Simulation summary

LiFeBr2I2 in C2, +0.75% biaxial strain in the (001) plane by HSE06 -> cell volume per atom 39.8 Å^3/atom
VSb$_{3}$Se$_{8}$ in R$\bar{3}$m by rev-vdW-DF2 -> cell volume per atom 25.8 Å^3/atom
Ir$_{3}$Al in I4/mcm by PBEsol -> volumetric mass density 18.02 g/cm3, average nearest-neighbour interatomic distance 2.527 Å, lattice parameter along the a axis 5.227 Å, cell length c 8.141 Å, average nearest-neighbor distance at the 12-coordinate Ir site 2.726 Å
V5W3Pd4 in I4mm, I4mm order with 33% unlike pairs by r²SCAN -> calculated E$_{gap}$ 0.00 eV
tetragonal scheelite BiVO$_{4}$, biaxial ε$_{∥}$ = +1.6%, (001) plane by r²SCAN -> cell volume per atom 12.9 Å^3/atom; vs lab value: unstrained BiVO4 (Pbcn): volume 13.51 Å³/atom (diffraction)
CuAlSnSe$_{4}$ in I$\bar{4}$ by r2SCAN0 -> calculated minimum direct energy gap 2.626 eV, median optical transition energy E$_{med}$ 6.717 eV
SrEuAu$_{4}$Sn$_{4}$ in P4mm by PBEsol -> lattice parameter along the a axis 4.609 Å, cell length c 11.38 Å, volumetric mass density 10.32 g/cm3, average nearest-neighbour interatomic distance 2.854 Å
ordered ZrSe$_{1.6}$Te$_{0.4}$ in P3m1 by LDA -> average DOS within approximately ±0.4 eV of the Fermi level 0.244 states/eV per atom
SnAsS3 in C2/m by TPSS -> strong optical absorption onset E$_{onset}$ at 10 μm⁻¹ 1.967 eV, reflectance at 589 nm 39.11 %, index of refraction at 589 nm 4.209, imaginary refractive index (193 nm) 1.814
Si2Te3 in P-31m, +0.75% shear strain between [1-100] and [11-20] by OFR2 -> average DOS within approximately ±0.2 eV of the Fermi level 0.374 states/eV per atom
thiourea (CH4N2S) in Pnma, at 6 GPa by r2SCAN+D4 -> cell volume per atom 8.3 Å^3/atom; vs lab value: CH4N2S (Pnma) at ambient pressure: volume 11.27 Å³/atom (diffraction)
Y$_{2}$CoPt$_{3}$Si$_{4}$ in P$\bar{4}$m2 by PBEsol -> cell volume per atom 16.3 Å^3/atom
C$_{20}$H$_{14}$N$_{2}$O$_{8}$ in P$\bar{1}$, at 8 GPa by r2SCAN+D4 -> calculated minimum direct energy gap 1.653 eV
CaLaZn in I4mm by TM (remark: doubtful: it includes the strain energy of another functional's geometry) -> ΔE$_{f}$ -0.11 eV per atom
ordered Sr$_{0.5}$Ca$_{0.5}$Se$_{2}$ in Imma by PBEsol -> cell volume per atom 27.4 Å^3/atom
Cu$_{2}$SnSeTe$_{2}$ in Cmc2$_{1}$ by SevenNet-0 (machine-learned potential) -> ΔE$_{f}$ -0.21 eV per atom